Simulation summary

[r2SCAN] LTA-type zeolite O2Si: volume = 23.4 Å³ per atom; vs experiment: O2Si (P3221): volume = 12.56 Å³/atom (diffraction)
[r²SCAN+rVV10] NiPdTe3 (P63mc), no spin: volume = 22.0 Å³ per atom
[r2SCAN] Ho2ScHfRe4Os4 (P3m1): volume = 17.4 Å³ per atom
[r²SCAN-L] monoclinic HgPt4Te3 (Pm, No. 6): volume = 23.8 Å³ per atom
[r²SCAN+rVV10] AgBeAlTe3 (Cm): volume = 27.4 Å³ per atom
[r²SCANh] triclinic Ca8Ge15HgO40 (P1, No. 1): volume = 11.0 Å³ per atom
[r²SCAN+U] Han purple (BaCuO6Si2) (I4/mmm, No. 139): volume = 13.9 Å³ per atom; vs experiment: BaCuO6Si2 (I41/acd): volume = 14.07 Å³/atom (293 K, diffraction)
[r²SCAN+U] La7AgCu16O32 (P2): volume = 11.9 Å³ per atom
[r2SCAN] hexagonal Be3Cu2Ni4Si3 (P63/mmc, No. 194): volume = 10.7 Å³ per atom
[r²SCAN+U] monoclinic FeGaO8V2 (C2/m, No. 12): volume = 11.7 Å³ per atom
[r2SCAN] Al2GeSiAs2O12 (Cmm2): volume = 8.8 Å³ per atom
[HSE06] CuGa2O2(AsO4) (C2/c): volume = 19.7 Å³ per atom